DFT results

Formula, Symmetry, System, Theory, Remark, Maximum zone-center phonon frequency (no LO-TO splitting) [1/cm], experimental value
rhombohedral Pb3CdS3Se, R3m, -, PBEsol, without LO-TO splitting, 274, -
monoclinic RhBa4AsBrCl, P2/m, "+2% uniaxial strain along [010], other dimensions held", r²SCAN, without LO-TO splitting, 148, -
tetragonal Ni8Nb, I4/mmm, -, MACE-MPA-0 (machine-learned potential), without LO-TO splitting, 261, -
chalcopyrite ZnGeP2, I-42d, "-1.5% biaxial strain in the (001) plane, other dimensions held", r²SCAN, without LO-TO splitting, 409, unstrained ZnGeP2 (I-42d): highest zone-centre phonon 399 cm⁻¹ (optical phonon spectroscopy)
cubic ZrMg6O8, Fm-3m, -, rigid-ion Morse (force field), without LO-TO splitting, 884, -
tetragonal ZnPt2Sc, I4/mmm, -2.25% uniaxial strain along [100], PBEsol, without LO-TO splitting, 275, -
alpha-Ti, P63/mmc, -, MEAM (force field), without LO-TO splitting, 257, -
BaCrF6, R-3m, -, PBEsol, without LO-TO splitting, 604, -
cubic Al2Mg6N, Fm-3m, on the lattice of Mg6In2N, WC, without LO-TO splitting, 435, -
rhombohedral TiMnF6, R-3, -, PET-OMat-S (machine-learned potential), without LO-TO splitting, 617, -
ScRuCo2C, P4/mmm, +2% biaxial strain in the (001) plane, PBEsol, without LO-TO splitting, 619, -
orthorhombic Zr3MgN, Pmmm, at 8 GPa, PBEsol, without LO-TO splitting, 619, -
Cs2LiInCl6, P-3m1, +1.5% uniaxial strain along [1-100], vdW-DF-cx, without LO-TO splitting, 394, "unstrained Cs2LiInCl6 (R-3m): highest zone-centre phonon 321 cm⁻¹ (powder, Raman)"
monoclinic CdCu2GeSe3Te, Cm, -0.5% uniaxial strain along [010], MACE-MPA-0 (machine-learned potential), without LO-TO splitting, 225, -
trigonal MgKPCl6, P312, "+3.6% biaxial strain in the (10-10) plane, other dimensions held", r²SCAN, without LO-TO splitting, 367, -
orthorhombic Ir2BaB2, Fddd, -, PBEsol, without LO-TO splitting, 743, -
orthorhombic PtNa2S2, Cmc21, -, r²SCAN, without LO-TO splitting, 356, -
orthorhombic TaSi, Pnma, +1% uniaxial strain along [001], r²SCAN, without LO-TO splitting, 450, -
tetragonal Rh3TiY2, P4/mmm, -, PET-OMat-S (machine-learned potential), without LO-TO splitting, 264, -
hexagonal Pt5W, P-62m, -, HSE06, without LO-TO splitting, 188, -
monoclinic HgMgS2, Cm, -, PBEsol, without LO-TO splitting, 339, -
YGaF6, Fm-3m, -1% biaxial strain in the (001) plane, PBEsol, without LO-TO splitting, 659, -
trigonal Ga4B2As3Sb3, P3m1, +0.5% biaxial strain in the (0001) plane, MACE-MPA-0 (machine-learned potential), without LO-TO splitting, 442, -
hexagonal NaF, P63/mmc, -, PBEsol, without LO-TO splitting, 296, NaF (Fm-3m): highest zone-centre phonon 250.5 cm⁻¹
monoclinic SnLiBr3, P21/m, +2.25% shear strain between [100] and [010], PBEsol, without LO-TO splitting, 334, -
monoclinic NaRbO6, C2/m, -, PBEsol, without LO-TO splitting, 1335, -
BaCuZnIn, R3m, -, SevenNet-0 (machine-learned potential), without LO-TO splitting, 148, -
monoclinic K4H2O2BrCl, Pm, -, r²SCAN, without LO-TO splitting, 3771, -
tetragonal Al2Ga2In3N7, I-4m2, -, PET-OMAD-S (machine-learned potential), without LO-TO splitting, 707, -
4H-SnS2, P63mc, -, rVV10, without LO-TO splitting, 330, "SnS2 (P-3m1): highest zone-centre phonon 339 cm⁻¹ (single crystal, room-temperature far-infrared reflectivity)"
TaRuN2, Pmm2, -, MACE-MPA-0 (machine-learned potential), doubtful: it relaxed to a cell whose proportions differ from the given one's by over 8%; without LO-TO splitting, 444, -
NaAsS2, C2/c, -, PBEsol, without LO-TO splitting, 352, -